Computed values

HSEsol run on Ca2Pd5PtAl4 (space group Cmmm) finished: V/N = 17.3 Å3/atom
DFT-PBEsol run on hexagonal VB2 finished: V/N = 7.7 Å3/atom; vs measured: volume 7.82 Å³/atom (diffraction)
DFT-PBEsol run on Li2AlGaSeTe3 (space group P1) finished: V/N = 27.8 Å3/atom
DFT (r2SCAN) run on tetragonal InAlMg6Sr (space group P4mm) finished: V/N = 24.9 Å3/atom
DFT-PBEsol run on tetragonal NiCo2 (space group I4/mmm) finished: V/N = 10.5 Å3/atom
PBEsol+D3(BJ) run on sanguite (CuKCl3) (remark: not the ground state; doubtful) finished: V/N = 21.4 Å3/atom; vs measured: volume 24.06 Å³/atom (diffraction)
rVV10 run on TiTe2 (space group P63mc) finished: V/N = 28.4 Å3/atom; vs measured: TiTe2 (P-3m1): volume 26.76 Å³/atom (diffraction)
DFT (r2SCAN) run on NiAs-type BaO (space group P63/mmc) finished: V/N = 20.5 Å3/atom